Computed values

With r2SCANh, we obtain for Cd$_{2}$B$_{2}$O$_{5}$ (cadmium pyroborate) (P$\bar{1}$) a volume of 12 Å3/atom. Experimentally, it has a volume of 11.68 Å³/atom (293 K, diffraction).

With DFT-r2SCAN, we obtain for LaB$_{3}$O$_{6}$ (lanthanum metaborate) (Cc) a volume of 9 Å3/atom. Experimentally, LaB3O6 (C2/c) has a volume of 10.53 Å³/atom (diffraction).

With r2SCAN+rVV10, we obtain for Ba2Mn3As3F (R-3m) a volume of 24 Å3/atom.

With DFT-PBE, we obtain for NaHfFeH6 (F-43m) a volume of 8 Å3/atom.

Calculations on K3(SeO4)F (I4/mcm) with DFT-r2SCAN yield a volume of 17 Å3/atom.

With DFT-r2SCAN, we obtain for Rh$_{2}$MoO$_{6}$ (P2) a volume of 10 Å3/atom. Experimentally, Rh2MoO6 (P42/mnm) has a volume of 10.68 Å³/atom (diffraction).

Calculations on Li$_{2}$Co$_{3}$I$_{8}$ (R$\bar{3}$m) with r2SCAN+U yield a volume of 32 Å3/atom.

With r2SCAN+rVV10, we obtain for KCaInSb2 (I-4m2) a volume of 34 Å3/atom.

Calculations on FeTiN$_{2}$ (R$\bar{3}$m) with r2SCAN+rVV10 yield a volume of 9 Å3/atom.

With r2SCAN+U, we obtain for KCrO$_{2}$ (potassium chromite) (P6$_{3}$/mmc) a volume of 12 Å3/atom. When KCrO2 (R-3m) is measured, the volume is 11.97 Å³/atom (diffraction).

Calculations on C$_{2}$H$_{5}$S$_{2}$Cl$_{9}$ (P1) with r2SCAN+D4 yield a volume of 21 Å3/atom.

Calculations on post-perovskite magnesium metasilicate with r2SCAN0 yield a volume of 8 Å3/atom. Experimentally, MgSiO3 (Pbca) has a volume of 10.42 Å³/atom (diffraction).